HfSeS2 in Pm, monoclinic
functional: r²SCAN+D4
remark: or more
highest hole effective mass in any crystal direction: 50 m_e

Li2CuBN2 in I4/mmm, tetragonal
functional: HSE06
E_f: -0.50 eV atom⁻¹

CuSbSe2 in Pnma, orthorhombic
functional: HSE06+D3
volume: 21.9 Å³/atom

BiNbO4 in P2/c, monoclinic
functional: PBE
remark: without LO-TO splitting
maximum zone-center phonon frequency (no LO-TO splitting): 716 cm⁻¹
experiment: BiNbO4 (Pnna): highest zone-centre phonon 894 cm⁻¹ (powder, Raman scattering at room temperature)

ZnMoTeO6 in P2_12_12, orthorhombic
functional: HSE06 with spin-orbit coupling
uniaxial spin fraction at the CB edge (HSE06): 100 %
conduction-band-edge spin splitting calculated with HSE06: 18 meV
bandgap calculated using HSE06 with SOC: 4.32 eV
VBM spin splitting (HSE06): 8 meV
CBM Rashba splitting coefficient calculated with HSE06: 0.28 eV Å
overall single-axis fraction of the CBM spin texture (HSE06): 100 %

La2PtGeI2 in P3m1, trigonal
functional: r²SCAN+D4
density ρ: 6.77 g/cm³
energy above the convex hull of competing phases: -85 meV/atom

Tl2BaSe2 in P-3m1, trigonal
functional: r²SCAN+rVV10
computed bandgap energy: 1.66 eV

YNi2P2 in I4/mmm, tetragonal
functional: phonons alone in PBEsol, at 300 K
electron mean free path at 300 K: 10.6 nm

ZrSnO3 in R3m, rhombohedral
functional: DD-r²SCANH with spin-orbit coupling
computed bandgap energy: 4.32 eV

CsAuSi in Immm
functional: r²SCAN
E_f: -0.25 eV atom⁻¹

GeSF2 in Cmc2_1, orthorhombic
functional: HSE06
computed E_g^dir: 4.82 eV

BiRhO3 in Pnma, orthorhombic
functional: r²SCAN
electronic dielectric constant: 12.00
lowest optical phonon frequency at Γ: 26 cm⁻¹
highest phonon frequency at Γ with the non-analytical term correction: 583 cm⁻¹
average frequency ω_avg of the polar lattice vibrations: 27 cm⁻¹

Ag2ScGaF12 in P-1
functional: r²SCAN+rVV10
volume: 12.8 Å³/atom

Pt13In9 in C2/m
functional: r²SCAN
planar-surface α_s: 39 %
plasmonic quality factor −ε_1/ε_2 at 633 nm: 0.30
reflectivity at 633 nm: 59 %
daylight transmittance at a film thickness of 10 nm: 30 %
reflectance difference between polarizations at 633 nm: 7 points
middle principal plasma frequency normalised by the highest: 0.86

RbZrCl5 in C2/m
functional: r²SCAN
electronic dielectric constant: 3.23

TlSb in Pm-3m, cubic
functional: r²SCAN+rVV10, for the best-conducting or the mean polarisation
lowest plasmon energy for the electric field along the most conductive direction or averaged over directions: 11.54 eV